DFT results

Q: What does GGA-PBEsol give for CuF (P6₃mc)?
A: The volume per atom is 11.2 A^3/atom.

Q: What does GGA-PBE give for In3Ga2ScN6 (P3m1)?
A: The volume per atom is 14.4 A^3/atom.

Task: estimate the PET-OMat-S (machine-learned potential) result for ordered Ta₀.₅Nb₀.₅C (P6̄) (uniaxial strain ε = +2.25% along [0001]).
Answer: volume per atom 12.5 A^3/atom

Task: estimate the GGA-PBEsol result for TiHfMgSrO₆ (Pmm2).
Answer: volume per atom 13.0 A^3/atom

Task: estimate the r²SCAN result for RbNb2O5 (Cmmm).
Answer: volume per atom 12.8 A^3/atom

Task: estimate the DFT-LDA result for B2 YIn (Pm3̄m).
Answer: volume per atom 24.5 A^3/atom
As measured, it has a volume of 27.65 Å³/atom (diffraction).

Task: estimate the GGA-PBEsol result for Mg₂LiO₄ (Imma).
Answer: volume per atom 9.7 A^3/atom

Q: What does GGA-PBEsol give for Ag4PdNiSn2 (Pm) (+1% biaxial strain in the (001) plane)?
A: The volume per atom is 16.7 A^3/atom.

Q: What does DFT-LDA give for CaCO₃ (Ama2) (external pressure of 2.5 GPa)?
A: The volume per atom is 10.9 A^3/atom.
As measured, CaCO3 (Ama2) at ambient pressure has a volume of 12.22 Å³/atom (diffraction).

Task: estimate the PET-OMAD-S (machine-learned potential) result for Hg₃Mg₃BeS₇ (R3m) (+1.5% isotropic strain within the (0001) plane).
Answer: volume per atom 22.8 A^3/atom

Q: What does GGA-PBEsol give for Ni₈CoMn₃ (Pmmm)?
A: The volume per atom is 10.7 A^3/atom.

Q: What does rev-vdW-DF2 give for ordered PbS₀.₂₅Se₀.₅Te₀.₂₅ (Pm)?
A: The volume per atom is 30.2 A^3/atom.

Task: estimate the DFT-LDA result for Ga₂InAs₂Sb (Imm2) (+1% isotropic strain within the (001) plane).
Answer: volume per atom 26.0 A^3/atom

Q: What does PET-MAD-S 1.6 (machine-learned potential) give for Ga₂In₂N₃Sb (Pm)?
A: The volume per atom is 16.4 A^3/atom.

Task: estimate the GGA-PBEsol result for NbSi₂ (P6/mmm).
Answer: volume per atom 14.5 A^3/atom
In the lab, NbSi2 (P6222) shows a volume of 14.60 Å³/atom (diffraction).

Task: estimate the GGA-PBEsol result for baddeleyite TiO₂ (-0.5% isotropic strain within the (010) plane).
Answer: volume per atom 9.5 A^3/atom
When unstrained TiO2 (P21/c) is measured, the volume is 8.68 Å³/atom (diffraction).